Calculated properties

We ran LDA on InGa$_2$ in I4/mmm ((001)-plane biaxial strain: +3%) and found that its density of states within about 0.2 eV of the Fermi level is 0.427 states/eV per atom and its mean Fermi velocity is 13.01 10⁵ m/s.

Measurements on unstrained PbO (P4/nmm) find a smallest direct gap of 2.84 eV (300 K, optical absorption). We ran LDA on α-PbO in P4/nmm (+2% uniaxial deformation along [110], cell otherwise fixed) and found that its calculated smallest direct gap is 2.157 eV.

When Mn2Fe3Al4 in P-3m1 (at 12 GPa) is calculated with PBEsol, the net magnetic moment is 0.64 μB per atom.

We ran SCAN on ordered Cs$_{1.5}$Na$_{1.5}$Sb in P3m1 and found that its calculated smallest direct gap is 0.409 eV.